First-principles data

When rhombohedral Si₅C₄Sn [R3m, no. 160] (4.5 GPa) is calculated with r2SCAN+rVV10, the DOS within ~0.2 eV of E_F is 0.205 states/eV per atom.
We ran DFT (PBEsol) on cubic CoVSi [F4̄3m, no. 216] and found that its cell volume per atom is 12.8 A^3/atom. Experiment gives CoVSi (Pnma) a volume of 12.23 Å³/atom (293 K, diffraction).
When cubic NiTl₃F₆ [Fm3̄m, no. 225] is calculated with r2SCAN meta-GGA, the magnetic moment is 0.10 Bohr magnetons per atom.
When monoclinic PtSnS₄ [P2/m, no. 10] is calculated with MACE-MPA-0+D3(BJ) (machine-learned potential), the K_0 is 51 GPa.
We ran r2SCAN+D3(BJ)-ATM on w-BN (+1.6% isotropic strain within the (101̄0) plane) and found that its ε(0) is 7.0. Experimentally, unstrained BN (cubic) has a static permittivity of 7.1 (polycrystal, 298 K, hot-pressed compact of crystallites, infrared reflectivity oscillator analysis).
We ran PET-OMAD-S (machine-learned potential) on an isolated sheet of MoS₂ (uniaxial strain of +1.5% parallel to the shortest primitive vector) and found that its energy relative to the unstrained structure is 2.213 meV per atom and its uniaxial stress as force per unit width (positive for tension) is 1.687 N/m.
We ran DFT (PBE) on orthorhombic SiC [Imm2, no. 44] (remark: doubtful) and found that its DOS within ~0.2 eV of E_F is 0.232 states/eV per atom.
When monoclinic SnIn₄Ag₅ [Cm, no. 8] (+1% isotropic strain within the (010) plane) is calculated with DFT (PBEsol), the calculated energy gap is 0.00 eV.
We ran SevenNet-l3i5 (machine-learned potential) on orthorhombic VWN₂ [Pmm2, no. 25] and found that its formation energy per atom is -0.64 eV atom⁻¹.
When tetragonal CsS₂ [I4/mmm, no. 139] is calculated with PET-OMAD-S (machine-learned potential), the lowest q = 0 optical phonon frequency ν_opt (minus sign if imaginary) is 97.34 cm-1.
When Hf2ZrTiO8 [Pm] (+3% biaxial strain in the (001) plane, other dimensions held) is calculated with MACE-MPA-0 (machine-learned potential), the energy relative to the unstrained structure is 18.38 meV per atom and the direction-averaged in-plane stress σ_ip (positive for tension) is 7.839 GPa.
When trigonal Co₈Nb₂WTi [P3m1, no. 156] is calculated with SevenNet-0 (machine-learned potential), the cell volume per atom is 12.5 A^3/atom.
We ran PET-OMAD-S (machine-learned potential) on orthorhombic In₄Te₂SeS [Fmm2, no. 42] (remark: without LO-TO splitting) and found that its ω_max(Γ) is 291 cm-1.
When cubic Fe [Fm3̄m, no. 225] is calculated with DFT (PBEsol) (remark: doubtful), the DOS within ~0.2 eV of E_F is 1.635 states/eV per atom, the Fermi-surface average of v_F is 3.703 10⁵ m/s, the isotropic shear modulus μ (Hill approximation) is 192.5 GPa, the aggregate Young's modulus Y (VRH) is 480.3 GPa, the C11 is 470.4 GPa and the C12 is 239.8 GPa. When Fe (bcc, Im-3m) is measured, the shear modulus is 81.6 GPa and the Young's modulus is 200 GPa (average).
We ran MACE-MPA-0 (machine-learned potential) on trigonal GdLaO₂S [P3m1, no. 156] (ε_[112̄0] = -1.5%, uniaxial) and found that its cell volume per atom is 18.5 A^3/atom.
We ran MACE-MPA-0 (machine-learned potential) on SnSiO4 [P21] (+1.8% shear strain between [100] and [010]) and found that its energy relative to the unstrained structure is 0.332 meV per atom and its shear stress is 0.374 GPa.
When orthorhombic Al₇Co [Pmmm, no. 47] (+0.5% isotropic strain within the (001) plane) is calculated with DFT (PBEsol), the distance from aluminum to the furthest atom in its first coordination sphere is 2.949 angstrom and the ε_zz (z normal to the (001) plane) is -0.365 %.
We ran DFT (PBE) on LaZnSbO [P4/nmm] and found that its cell volume per atom is 21.8 A^3/atom.
We ran GFN1-xTB (tight binding) on Ga5AlAs6 [Cm] (-1.5% biaxial strain in the (001) plane) and found that its energy relative to the unstrained structure is 3.605 meV per atom and its direction-averaged in-plane stress σ_ip (positive for tension) is -1.806 GPa.
We ran MACE-MPA-0+D3(BJ) (machine-learned potential) on cubic CoSbS [P2₁3, no. 198] (under biaxial strain of -2.4% in the (001) plane, other dimensions fixed) and found that its lowest q = 0 optical phonon frequency ν_opt (minus sign if imaginary) is 122.6 cm-1.
We ran DFT (PBEsol) on TiMoRh3Co3 [P4mm] (-0.8% biaxial strain in the (001) plane) and found that its cell volume per atom is 12.3 A^3/atom.
When Ba2CdAs2 [Cmc21] is calculated with MACE-MPA-0 (machine-learned potential), the formation energy per atom is -0.93 eV atom⁻¹.
When tetragonal MoAs [I4₁md, no. 109] (constrained to the TaAs lattice) is calculated with PET-MAD-S 1.6 (machine-learned potential) (remark: without LO-TO splitting), the ω_max(Γ) is 248 cm-1.
We ran vdW-DF2 on ZnSiO3 [C2/m] (-1.6% biaxial strain in the (010) plane) and found that its energy relative to the unstrained structure is 6.415 meV per atom and its direction-averaged in-plane stress σ_ip (positive for tension) is -5.989 GPa.
When Ti3P-type Nb₃Si [P4₂/n, no. 86] is calculated with MACE-MPA-0 (machine-learned potential), the formation energy per atom is -0.47 eV atom⁻¹.
When monoclinic SnMg₂SiN₄ [C2, no. 5] (4 GPa) is calculated with HSE06@PBE, the calculated energy gap is 3.60 eV.
We ran PET-OMat-S (machine-learned potential) on Li4ZrTiSi2O10 [P4mm] (+2.4% biaxial strain in the (001) plane, other dimensions held) and found that its energy relative to the unstrained structure is 10.96 meV per atom and its direction-averaged in-plane stress σ_ip (positive for tension) is 6.461 GPa.
When alpha-GeTe [R3m, no. 160] (4 GPa) is calculated with DFT (PBE), the calculated E_g (direct) is 0.386 eV.
When Cs4Ni2O5 [C2/c] is calculated with PBE+U, the formation energy per atom is -1.28 eV atom⁻¹.
When orthorhombic NiFeB₂ [Pmn2₁, no. 31] is calculated with MACE-MPA-0 (machine-learned potential) (remark: doubtful: it relaxed to a cell whose proportions differ from the given one's by over 8%), the cell volume per atom is 7.9 A^3/atom.
We ran HSE06@PBE on MgCd2O3 [P-3m1] (+2% biaxial strain in the (0001) plane) and found that its calculated energy gap is 1.75 eV.
When cubic PdSb₂ [Pa3̄, no. 205] is calculated with PET-MAD-S 1.6 (machine-learned potential) (remark: without LO-TO splitting), the ω_max(Γ) is 181 cm-1.